GFN1-xTB (tight binding) predicts that platinum(IV) sulfide (#164) (+1.6% [1-100] uniaxial strain) has a lowest optical phonon frequency at Γ (imaginary shown as negative) of 187.9 1/cm. vdW-DF predicts that layered Li2MnO3 (#12) (under biaxial strain of -3% in the (001) plane) (remark: doubtful) has a CBM effective mass of 3.75 m_0. GGA-PBE gives Tb3Mn2C6 (#176) an average volume per atom of 12.9 Å³ per atom. optB88-vdW gives ordered Mg0.5Zn0.5S0.75Se0.25 (#38) a reciprocal of the direction-averaged inverse hole effective mass of 0.507 m_0. MACE-MPA-0 (machine-learned potential) gives Ag6InSn (P4/mmm) (-3% biaxial strain in the (001) plane) an average volume per atom of 18.9 Å³ per atom. GLLB-SC predicts that Cd2ZnS2Se (P3m1) (+4.5% shear strain between [0001] and [1-100]) has a calculated lowest direct bandgap of 1.477 eV. SCAN predicts that Ba2TiSnO6 (#123) has a CBM effective mass of 0.39 m_0. r²SCAN predicts that ordered W0.5Mo0.5O3 (#129) (under an applied pressure of 2.5 GPa) has an average volume per atom of 13.8 Å³ per atom. r2SCAN+rVV10 gives Ni3Au3Sn2 (Amm2) (remark: doubtful: it includes the strain energy of another functional's geometry) a ΔEf of 0.05 eV per atom. GGA-PBE gives PdIr (#166) (under biaxial strain of -1.2% in the (0001) plane) a near-Fermi-level density of states (DOS, window half-width ≈ 0.2 eV) of 1.314 states/eV per atom, an average electron speed at the Fermi level of 3.847 10⁵ m/s, an energy difference ΔE with respect to the unstrained lattice of 7.431 meV atom⁻¹ and a ⟨σ∥⟩ (tension positive) of -6.846 GPa. r²SCAN gives La2LuAlO6 (#12) (-3.6% [010] uniaxial strain) (remark: doubtful) a reciprocal of the direction-averaged inverse hole effective mass of 1.263 m_0. PBE0 predicts that diphosphorus trioxide (#56) has a calculated electronic band gap of 4.27 eV. GW (G₀W₀@LDA) predicts that YGaN2 (#156) has a calculated lowest direct bandgap of 2.025 eV. rev-vdW-DF2 predicts that Zr4S2SeTe5 (Pm) has a mass per unit volume of 5.646 g/cc, a mean distance to the closest neighbouring atom of 2.722 Å, a cell parameter a of 6.541 Å, a cell parameter along the b axis of 3.795 Å, a lattice constant c of 13.58 Å and a lattice angle β of the conventional cell of 90.32 °. WC predicts that FePt2Au (#123) (using the FePt2Ni cell parameters) has a near-Fermi-level density of states (DOS, window half-width ≈ 0.2 eV) of 0.939 states/eV per atom, an average electron speed at the Fermi level of 3.452 10⁵ m/s, a DOS spin polarization near EF of -58.87 % and a largest single-site spin moment (m_max) of 2.976 μB. revPBE gives LuTiSeO6 (#149) (under an applied pressure of 8 GPa) a calculated electronic band gap of 0.00 eV. PBE+U gives Gd6Pd7Au (#148) a cell parameter a of 13.54 Å and a lattice constant c of 5.787 Å. MACE-MPA-0 (machine-learned potential) predicts that MgSnS2 (#123) has a Hill shear modulus of 22.30 GPa, an E_VRH of 58.98 GPa, an elastic modulus C11 of 84.83 GPa, an elastic modulus C12 of 46.95 GPa, an elastic modulus C13 of 36.38 GPa and an elastic modulus C33 of 89.90 GPa. WC gives Cu2SnS3 (Cc) an average volume per atom of 19.8 Å³ per atom. When Cu2SnS3 (Cc) is measured, the volume is 20.11 Å³/atom (diffraction). GGA-PBEsol gives SrSc2HfO6 (Pmc21) a mass per unit volume of 6.269 g/cc, a mean distance to the closest neighbouring atom of 2.093 Å, a cell parameter a of 8.074 Å, a cell parameter along the b axis of 5.317 Å, a lattice constant c of 5.578 Å and a ⟨d⟩ from the Hf site to its 6 NNs of 2.194 Å. MEAM (force field) predicts that NiAl7 (I4/mmm) (+3.6% biaxial strain in the (001) plane, other dimensions held) has a lowest optical phonon frequency at Γ (imaginary shown as negative) of 111.2 1/cm. GFN1-xTB (tight binding) predicts that ordered Mo0.5W0.5S0.5Se1.5 (#156) (remark: doubtful: it relaxed to a cell whose proportions differ from the given one's by over 8%) has a calculated electronic band gap of 0.85 eV. GGA-PBE predicts that Ga2AlN3 (#156) has a calculated electronic band gap of 2.38 eV. Experimentally, Ga2AlN3 (alloy, P63mc) has a band gap of 4.09 eV (film, photoluminescence peak). rSCAN gives GaAl (Cm) a near-Fermi-level density of states (DOS, window half-width ≈ 0.2 eV) of 0.354 states/eV per atom. GGA-PBEsol gives InGaAlSb3 (#1) (Imm2 configuration) a cell parameter a of 4.429 Å, a cell parameter along the b axis of 8.861 Å, a lattice constant c of 9.909 Å, a mass per unit volume of 5.193 g/cc and a mean distance to the closest neighbouring atom of 2.691 Å. LDA gives Al3B4N7 (#8) (under an applied pressure of 2 GPa) a CBM effective mass of 0.56 m_0. GGA-PBEsol predicts that Pb2FeNbO6 (#123) has a near-Fermi-level density of states (DOS, window half-width ≈ 0.2 eV) of 0.326 states/eV per atom, a DOS spin polarization near EF of -48.32 % and a largest single-site spin moment (m_max) of 2.940 μB. In experiments on PbFe0.5Nb0.5O3 (alloy, rhombohedral perovskite, R3), the ordered moment is 2.55 μB (polycrystal, for Fe, 4.2 K, neutron diffraction). GGA-PBE gives NbRu2Ti (#225) a ΔEf of -0.47 eV per atom. r²SCAN gives cubic PTO (#221) (Pmmm initial structure) a ΔEf of -2.56 eV per atom. Experimentally, PbTiO3 (distorted CaTiO3 type, P4mm) has a formation enthalpy of -286.5 kcal/mol (298 K). SCAN predicts that TiV2NbO8 (C2/m) has a near-Fermi-level density of states (DOS, window half-width ≈ 0.4 eV) of 0.286 states/eV per atom, a DOS spin polarization near EF of 98.81 % and a largest single-site spin moment (m_max) of 1.419 μB. GGA-PBEsol predicts that Pb2TiMoO6 (#123) has a mass per unit volume of 8.848 g/cc, a mean distance to the closest neighbouring atom of 2.113 Å, a cell parameter a of 3.925 Å, a lattice constant c of 7.971 Å and a ⟨d⟩ from the Pb site to its 12 NNs of 2.791 Å. r²SCAN gives SrZn2Si2 (#164) (remark: doubtful: it includes the strain energy of another functional's geometry) a ΔEf of -0.10 eV per atom.